DFT results

| compound | symmetry | case | functional | remark | result | measured |
|---|---|---|---|---|---|---|
| BaSrZnSi | R3m | - | vdW-DF3-opt2 | - | computed band gap 0.00 eV | - |
| Bi₃O₂S₄Y | Cm, No. 8 | - | HSE | doubtful: it includes the strain energy of another functional's geometry | energy of mixing from Bi2OS2 and Y2OS2 in the Ibam structure 10.82 meV/atom | - |
| InNi₃ | Pm3̄m, No. 221 | [110] axis strained uniaxially by -1% | r²SCAN | without LO-TO splitting | top optical phonon 262 cm-1 | - |
| monoclinic fergusonite LuNbO₄ | - | - | r²SCAN | - | energy of formation -3.43 eV/atom | - |
| InSbTeO6 | P312 | - | HSE | - | energy of formation -1.05 eV/atom | - |
| Au₂LiS₄Sb | I4̄, No. 82 | - | MS2 | doubtful: it includes the strain energy of another functional's geometry | energy of formation -0.18 eV/atom | - |
| BiPd₄Sn | F4̄3m, No. 216 | lattice parameters set to Ag₄SnBi values | HISS | - | lowest optical phonon at the zone centre (negative if imaginary) -80.43 cm⁻¹ | - |
| Mo₂NiTi₃ | P4/mmm, No. 123 | - | r²SCAN | - | density of states within about 0.2 eV of the Fermi level 1.064 states/eV per atom | - |
| O₃SrZr | Pnma, No. 62 | - | r²SCAN | - | volume 13.9 Å³/atom | volume = 13.79 Å³/atom (diffraction) |
| PbS₂ | I4/mcm, No. 140 | - | r²SCAN | - | density 6.304 g/cm³; mean distance to the nearest neighbour 2.418 Å; lattice constant a 6.154 Å; lattice constant c 7.549 Å; mean distance from S to its nearest neighbour 2.078 Å | - |
| Ca₄HIN₂ | R3̄m, No. 166 | - | optB88-vdW | - | volume 19.1 Å³/atom | - |
| ZrMoN2 | P312 | - | GGA-PBEsol | - | elastic constant C33 719.4 GPa; elastic constant C44 230.3 GPa; Poisson's ratio (Hill average) 0.268; longitudinal speed of sound in a polycrystal 8.022 km/s; transverse speed of sound in a polycrystal 4.517 km/s; elastic Debye temperature 675.8 K | - |